DFT results

Compound	Symmetry	System	Functional	Remark	Result	experimental value
rock-salt aluminum arsenide	-	-	PBEsol	-	formation energy -0.24 eV per atom	AlAs (F-43m): formation enthalpy -27.8 kcal/mol (298 K)
RbMnTiF7	Cmcm	-	PBE+U	-	formation energy -3.40 eV per atom	-
CoAl4	I4/mmm	-	MS2	-	density of states within about 0.2 eV of the Fermi level 0.389 states/eV per atom	-
orthorhombic ordered Sr0.5Ca0.5H2	Pmn21	-	PBEsol	-	elastic Debye temperature 448.3 K	-
orthorhombic magnesium chromite (MgCr2O4)	Cmc21	uniaxial strain ε = -1% along [001]	PBE	doubtful	hole mass (harmonic mean over directions) 8.611 m_e	-
μ-Co7Mo6	-	(0001) biaxial strain, ε = -0.8%	PBEsol	-	volume 12.1 Å³ per atom	unstrained Co7Mo6 (R-3m): volume 12.90 Å³/atom (diffraction)
rhombohedral Co2PtRuSi8	R3m	-	PBE	-	volume 14.2 Å³ per atom	-
monoclinic LiO8	C2/m	(001) biaxial strain, ε = +2%	r²SCAN+D3(BJ)	-	density of states within about 0.2 eV of the Fermi level 0.400 states/eV per atom	-
hexagonal Ag2Al3Cu3	P-6m2	-	SevenNet-l3i5 (machine-learned potential)	-	volume 15.8 Å³ per atom	-
K2Sn2O3	I213	-	PBEsol	-	volume 20.5 Å³ per atom	K2Sn2O3 (R-3m): volume 21.28 Å³/atom (diffraction)
HfZrCr3N5	Imm2	-	rSCAN	-	density of states within about 0.2 eV of the Fermi level 0.252 states/eV per atom; spin polarisation near the Fermi level 5.03 %; largest spin moment on one atom 2.942 μB	-
tetragonal PZT 50/50 (Pb2ZrTiO6)	P4mm	(001) biaxial strain, ε = -1%	PET-OMat-S (machine-learned potential)	-	volume 14.4 Å³ per atom	-
orthorhombic copper gallium oxide (CuGaO2)	Cmc21	(001) biaxial strain, ε = +1.5%	rev-vdW-DF2	-	computed band gap 0.00 eV	unstrained CuGaO2 (Pna21): band gap 1.47 eV (powder, diffuse reflectance absorption edge)
rhombohedral FeMnO3	R3c	under 3 GPa	PBE+U	-	density of states within about 0.2 eV of the Fermi level 0.383 states/eV per atom; spin polarisation near the Fermi level -27.58 %; largest spin moment on one atom 4.173 μB	-
SrPdO2	P4/mmm	+2% biaxial strain in the (100) plane, other dimensions held	PBEsol	-	mean distance to the nearest neighbour 2.192 Å; shortest distance from O to its first shell of neighbours 2.022 Å; longest distance from O to its first shell of neighbours 2.062 Å	-
orthorhombic Al8Cr2LaTl2	Cmcm	-	PBE	-	volume 18.8 Å³ per atom	-